At the r²SCAN level, Al3PSb2 [I-4m2, No. 119] (-0.5% biaxial strain parallel to (110)) shows a calculated smallest direct gap of 1.171 eV.

According to MACE-MPA-0 (machine-learned potential), Eu2BiSb2 [Immm, No. 71] (remark: without LO-TO splitting) has a highest zone-center phonon of 120 cm-1.

At the HISS level, PbHgTe2 [Pmn2_1, No. 31] (at 1 GPa) shows a calculated band gap of 0.67 eV.

At the M06-SX level, alpha-CdSO4 (at 2 GPa) shows a calculated band gap of 5.97 eV.

According to PET-OMat-S (machine-learned potential), MgZnS2 [I-42d, No. 122] (under uniaxial strain of +1% in the [110] direction) (remark: without LO-TO splitting) has a highest zone-center phonon of 336 cm-1.

According to Stillinger-Weber (force field), CdZn2Te3 [P31m, No. 157] has a lowest optical phonon at the zone centre (negative if imaginary) of 56.21 cm⁻¹.

According to LDA, Mg2Ga2PN [Imma, No. 74] (remark: doubtful: the cell and its end members may not have kept one structure) has an energy of mixing from MgGaN and MgGaP in the P4/nmm structure of 126.6 meV/atom.

At the MS2 level, antiperovskite Lu3AlC [Pm-3m] shows a formation energy of -0.49 eV/atom.

According to PBEsol, Ca2AuGa3 [Cm] (-1.6% uniaxial strain along [001]) has a density of states within about 0.2 eV of the Fermi level of 0.382 states/eV per atom, an energy relative to the unstrained cell of 1.264 meV/atom and a uniaxial stress, positive in tension of -1.407 GPa.

In the lab, Si0.75Ge0.25 (diamond-type random alloy, Fd-3m) shows a highest zone-centre phonon of 502 cm⁻¹ (film, 300 K, Raman scattering). According to GFN1-xTB (tight binding), GeSi3 [P2/m, No. 10] (-1.5% biaxial strain parallel to (010)) (remark: without LO-TO splitting) has a highest zone-center phonon of 459 cm-1.

At the SCAN level, LaFeF6 [Fm-3m, No. 225] (+1.6% biaxial strain parallel to (110)) shows a magnetic moment of 0.62 μB/atom.

According to GFN1-xTB (tight binding), 3R-MoSe2 [R3m, No. 160] (under uniaxial strain of -0.75% in the [11-20] direction) has a volume of 20.1 Å³/atom.

According to r²SCAN, ZnAu2Sn [Pm, No. 6] has a density of states within about 0.2 eV of the Fermi level of 0.304 states/eV per atom, a mean Fermi velocity of 9.284 10⁵ m/s, a Drude plasma energy (mean over directions) of 6.974 eV and a resistivity times mean free path, ρλ (mean over directions) of 11.70 10⁻¹⁶ Ω m².

According to PBEsol, MnFe2Co3Si6 [C2/m, No. 12] has a density of 6.847 g/cm³, a mean distance to the nearest neighbour of 2.366 Å, a lattice constant a of 7.781 Å, a lattice constant b of 5.471 Å, a lattice constant c of 6.127 Å and a β of the conventional cell of 107.8 °.

At the PBEsol level, GePb2 [P3m1, No. 156] shows a density of states within about 0.4 eV of the Fermi level of 0.304 states/eV per atom, a shear modulus (Hill average) of 11.63 GPa, a Young's modulus (Hill average) of 31.52 GPa, an elastic constant C11 of 50.45 GPa, an elastic constant C12 of 28.44 GPa and an elastic constant C13 of 27.02 GPa.

At the r²SCAN level, Li2BiSbSe4 [P2/m, No. 10] (remark: without LO-TO splitting) shows a highest zone-center phonon of 234 cm-1.